Compound & Space group & experiment & Functional & Result \\
\hline
monoclinic Na3Mn2USe6 & C2/m & - & r²SCAN & Mn magnetic moment 4.42 Bohr magnetons; U magnetic moment 1.54 Bohr magnetons \\
orthorhombic NiPt & Cmcm & Ni0.5Pt0.5 (alloy, Fm-3m): ordered moment 0.28 μB (for Ni, magnetic diffuse neutron scattering), ordered moment 0.17 μB (for Pt, magnetic diffuse neutron scattering) & r²SCAN & Ni magnetic moment 1.05 Bohr magnetons; Pt magnetic moment 0.37 Bohr magnetons \\
tetragonal Bi2Cu2PuO4S2 & I4/mmm & - & r²SCAN & Cu magnetic moment -0.05 Bohr magnetons; Pu magnetic moment 3.83 Bohr magnetons; S magnetic moment -0.03 Bohr magnetons \\
cubic Y6In2N & Fm-3m & - & r²SCAN & Y magnetic moment 0.03 Bohr magnetons \\